According to DFT (r2SCAN), SnGe4SSe4 (space group R3m) (remark: doubtful: it relaxed to a cell whose proportions differ from the given one's by over 8%; without LO-TO splitting) has a highest phonon wavenumber at q = 0 (without LO–TO splitting) of 258 cm⁻¹. At the PBEsol+D3(BJ) level, CaMg3H4N4 (space group No. 3) (remark: without LO-TO splitting) shows a highest phonon wavenumber at q = 0 (without LO–TO splitting) of 3149 cm⁻¹. According to DFT (PBEsol), Ru2GaP (space group No. 123) (remark: without LO-TO splitting) has a highest phonon wavenumber at q = 0 (without LO–TO splitting) of 396 cm⁻¹. According to DFT (LDA), FeCoS2 (space group No. 115) (in the unit cell of MnCoS2) (remark: without LO-TO splitting) has a highest phonon wavenumber at q = 0 (without LO–TO splitting) of 428 cm⁻¹. According to PET-OMat-S (machine-learned potential), WNi (space group Cmcm) (remark: without LO-TO splitting) has a highest phonon wavenumber at q = 0 (without LO–TO splitting) of 307 cm⁻¹. At the hybrid DFT (HSE06) level, Li2HgSnSeTe3 (space group Cm) (remark: without LO-TO splitting) shows a highest phonon wavenumber at q = 0 (without LO–TO splitting) of 345 cm⁻¹. According to DFT (r2SCAN), BaNi2Cd (space group No. 166) (remark: without LO-TO splitting) has a highest phonon wavenumber at q = 0 (without LO–TO splitting) of 224 cm⁻¹. According to N12, Cu2CdTiS4 (space group No. 121) (remark: without LO-TO splitting) has a highest phonon wavenumber at q = 0 (without LO–TO splitting) of 417 cm⁻¹. According to hybrid DFT (HSE06), CsCl-type MnPd ((001) plane strained biaxially by +2.4%) (remark: not the ground state; without LO-TO splitting) has a highest phonon wavenumber at q = 0 (without LO–TO splitting) of 193 cm⁻¹. At the PET-OMat-S (machine-learned potential) level, Mg2GaPN4 (space group Pmn21) (remark: without LO-TO splitting) shows a highest phonon wavenumber at q = 0 (without LO–TO splitting) of 897 cm⁻¹. According to hybrid DFT (HSE06), CsCa4P2As (space group No. 123) (remark: without LO-TO splitting) has a highest phonon wavenumber at q = 0 (without LO–TO splitting) of 282 cm⁻¹. At the DFT (r2SCAN) level, Ni5Sn (space group Cmmm) (remark: without LO-TO splitting) shows a highest phonon wavenumber at q = 0 (without LO–TO splitting) of 261 cm⁻¹. According to hybrid DFT (HSE06), OsPt5 (space group No. 65) (remark: without LO-TO splitting) has a highest phonon wavenumber at q = 0 (without LO–TO splitting) of 194 cm⁻¹. According to PET-OMAD-S+D3(BJ) (machine-learned potential), H4NBr phase III (remark: without LO-TO splitting) has a highest phonon wavenumber at q = 0 (without LO–TO splitting) of 3109 cm⁻¹. Measurements on H4NBr (phase II, disordered cubic (CsCl type), P-43m) find a highest zone-centre phonon of 3135 cm⁻¹ (single crystal, 300 K, F2 N-H stretch (nu3), highest Raman-active fundamental, Raman scattering). According to PET-OMAD-S+D3(BJ) (machine-learned potential), ordered Mg0.25Hg0.375Zn0.375S (space group No. 156) (remark: without LO-TO splitting) has a highest phonon wavenumber at q = 0 (without LO–TO splitting) of 400 cm⁻¹. According to vdW-DF, In3AuBi4 (space group No. 121) (remark: without LO-TO splitting) has a highest phonon wavenumber at q = 0 (without LO–TO splitting) of 126 cm⁻¹. At the DFT (PBEsol) level, lead metasilicate (PbSiO3) (space group No. 221) ((001) plane strained biaxially by -3%) (remark: without LO-TO splitting) shows a highest phonon wavenumber at q = 0 (without LO–TO splitting) of 653 cm⁻¹. According to HISS, HgZn5S4Te2 (space group R3) (remark: without LO-TO splitting) has a highest phonon wavenumber at q = 0 (without LO–TO splitting) of 320 cm⁻¹. At the SevenNet-0 (machine-learned potential) level, YZnGa5 (space group No. 123) (remark: without LO-TO splitting) shows a highest phonon wavenumber at q = 0 (without LO–TO splitting) of 185 cm⁻¹. According to PET-MAD-S 1.6 (machine-learned potential), CaAgCuSi2 (space group No. 119) (remark: without LO-TO splitting) has a highest phonon wavenumber at q = 0 (without LO–TO splitting) of 425 cm⁻¹. According to r2SCAN+D3(BJ), ordered BiSbS1.5Te1.5 (space group No. 166) (applied [1-100]–[0001] shear of +4.5%) (remark: without LO-TO splitting) has a highest phonon wavenumber at q = 0 (without LO–TO splitting) of 246 cm⁻¹. At the DFT (PBEsol) level, ZnIn2Te2Se2 (space group No. 5) (remark: without LO-TO splitting) shows a highest phonon wavenumber at q = 0 (without LO–TO splitting) of 196 cm⁻¹. At the hybrid DFT (HSE06) level, Sc3Pt2Al (space group Immm) (-3% biaxial strain in the (001) plane) (remark: without LO-TO splitting) shows a highest phonon wavenumber at q = 0 (without LO–TO splitting) of 403 cm⁻¹. According to PET-OMat-S (machine-learned potential), AgSiAs (space group No. 160) (remark: without LO-TO splitting) has a highest phonon wavenumber at q = 0 (without LO–TO splitting) of 437 cm⁻¹. According to DFT (r2SCAN), Mg5ZnTe6 (space group No. 162) (uniaxially strained by +2% along [0001], zero transverse strain) (remark: without LO-TO splitting) has a highest phonon wavenumber at q = 0 (without LO–TO splitting) of 282 cm⁻¹. According to SevenNet-l3i5 (machine-learned potential), ordered K2NaAs0.5Sb0.5 (space group No. 187) (remark: without LO-TO splitting) has a highest phonon wavenumber at q = 0 (without LO–TO splitting) of 168 cm⁻¹. At the DFT (PBEsol) level, iron(III) niobate (FeNbO4) (space group No. 30) (remark: not the ground state; without LO-TO splitting) shows a highest phonon wavenumber at q = 0 (without LO–TO splitting) of 806 cm⁻¹. Measurements on FeNbO4 (monoclinic, P2/c) find a highest zone-centre phonon of 818 cm⁻¹ (Ag, highest Raman-active mode, Raman spectroscopy). At the r2SCAN+D3(BJ) level, Bi4P2S3 (space group No. 164) (remark: without LO-TO splitting) shows a highest phonon wavenumber at q = 0 (without LO–TO splitting) of 277 cm⁻¹. At the PET-OMat-S (machine-learned potential) level, gallium antimonide-I (+2% biaxial strain in (001), no Poisson relaxation) (remark: without LO-TO splitting) shows a highest phonon wavenumber at q = 0 (without LO–TO splitting) of 200 cm⁻¹. Measurements on GaSb (F-43m) find a highest zone-centre phonon of 226 cm⁻¹ (by Raman scattering, on a bulk sample). At the DFT (PBEsol) level, B3PAsSb (space group No. 156) (pressure: 2 GPa) (remark: without LO-TO splitting) shows a highest phonon wavenumber at q = 0 (without LO–TO splitting) of 791 cm⁻¹. At the HSE06+D3(BJ) level, gold difluoride (AuF2) (space group No. 64) (remark: without LO-TO splitting) shows a highest phonon wavenumber at q = 0 (without LO–TO splitting) of 512 cm⁻¹. At the bond-order (force field) level, ZnTe (space group P6422) (+4.5% shear strain between [0001] and [1-100]) (remark: doubtful: it relaxed to a cell whose proportions differ from the given one's by over 8%; without LO-TO splitting) shows a highest phonon wavenumber at q = 0 (without LO–TO splitting) of 252 cm⁻¹. In experiments on unstrained ZnTe (zinc blende, F-43m), the highest zone-centre phonon is 177 cm⁻¹ (single crystal, 300 K, off-resonance Raman).